DFT results

LDA run on antiperovskite GaCr₃N (Pm3̄m), [111] axis strained uniaxially by -1.5% finished: volume per atom = 10.5 Å³/atom
PBE+D3(BJ) run on In2SeS (P-3m1), -4.5% biaxial strain in the (0001) plane finished: E_strain = 32.36 meV/atom, mean biaxial stress (tension positive) = -4.413 GPa
PET-OMat-S (machine-learned potential) run on VZrN₂ (P6̄m2) finished: compression modulus = 250 GPa
PBE run on BiAlAg₆ (Pmm2), [010] axis strained uniaxially by +1.5% finished: electronic DOS in a window of about ±0.2 eV centered on the Fermi energy = 0.290 states/eV per atom
r2SCAN run on cubic lanthanum ferrite, under an applied pressure of 2.5 GPa finished: electronic DOS in a window of about ±0.2 eV centered on the Fermi energy = 0.312 states/eV per atom, DOS spin polarization near E_F = -38.13 %
LDA (VWN) run on Bi₃Sn₂Ag₃Au₇ (P3m1) finished: electronic DOS in a window of about ±0.4 eV centered on the Fermi energy = 0.359 states/eV per atom
PBEsol run on Nb₄TaC₅ (C2/m), [010] axis strained uniaxially by +1.5% finished: volume per atom = 11.1 Å³/atom
PBE+U run on FeLiGe₂O₆ (C2/c) finished: volume per atom = 11.3 Å³/atom; vs measured: FeLiGe2O6 (P21/c): volume = 11.13 Å³/atom (diffraction)
AM05 run on rock-salt yttrium antimonide (Fm3̄m), lattice parameters set to YBi values finished: electronic DOS in a window of about ±0.2 eV centered on the Fermi energy = 0.148 states/eV per atom
PBE run on MnAuAs (P4/nmm) (remark: not the ground state) finished: volume per atom = 18.0 Å³/atom
PBE+D3(BJ) run on 3R-gallium selenide, +1% equibiaxial strain in (0001) finished: effective mass of electrons = 0.09 m_e; vs measured: unstrained GaSe (hexagonal, P63/mmc): electron mass = 0.5 m_e (in the basal plane)
PBEsol run on marcasite-type ruthenium diarsenide, under an applied pressure of 4 GPa finished: volume per atom = 16.2 Å³/atom; vs measured: RuAs2 (Pnnm) at ambient pressure: volume = 16.61 Å³/atom (diffraction)